Calculated properties

| Formula | Space group | Case | Functional | Remark | Volume [Å3/atom] | measured |
|---|---|---|---|---|---|---|
| tetragonal SrC2 | I4/mmm | - | DFT (PBE) | - | 19.2 | volume 19.09 Å³/atom (diffraction) |
| SbNb2AsO10 | Pm, monoclinic | +2.4% (001) biaxial strain | DFT (r2SCAN) | - | 13.4 | - |
| MgTl2N2 | R-3m, rhombohedral | - | DFT (PBE) | - | 16.2 | - |
| TiTa3 | R-3m | - | MACE-MPA-0 (machine-learned potential) | - | 17.8 | - |
| Ti3V2N5 | R-3m, rhombohedral | +3% [0001] uniaxial strain | DFT (r2SCAN) | - | 9.3 | - |
| TiIrSi2 | Pmc2_1, orthorhombic | - | DFT (PBEsol) | - | 13.9 | - |
| Ba2ZrTiO6 | Pmm2, orthorhombic | +2% (001) biaxial strain | rigid-ion Morse (force field) | doubtful | 14.2 | - |
| barium manganese arsenide | I4/mmm, tetragonal | +0.5% (001) biaxial strain | CHGNet 0.3.0 (machine-learned potential) | - | 21.6 | - |
| NaLaTiNbO6 | F-43m, cubic | - | SevenNet-0 (machine-learned potential) | - | 12.6 | - |
| ordered CdS0.75Se0.25 | Cm, monoclinic | -4.5% (001) biaxial strain | PET-OMAD-S (machine-learned potential) | - | 24.5 | - |
| Al2NP | P3m1, trigonal | - | DFT (PBE) | - | 15.2 | - |
| ordered Hf0.25Zr0.75O2 | P-42m, tetragonal | -1% (001) biaxial strain | DFT (PBEsol) | - | 10.9 | - |
| ordered Al0.75Ga0.25As | P-43m, cubic | +3% (111) biaxial strain | DFT (PBE) | - | 24.8 | - |
| BaCdF4 | R-3m, rhombohedral | - | DFT (r2SCAN) | - | 16.5 | - |
| rutile-type zirconia | - | +1.2% (001) biaxial strain | rigid-ion Morse (force field) | - | 13.0 | unstrained ZrO2 (P21/c): volume 11.73 Å³/atom (298 K, diffraction) |
| Co4NiSn10 | I4/mmm, tetragonal | - | DFT (PBEsol) | - | 19.2 | - |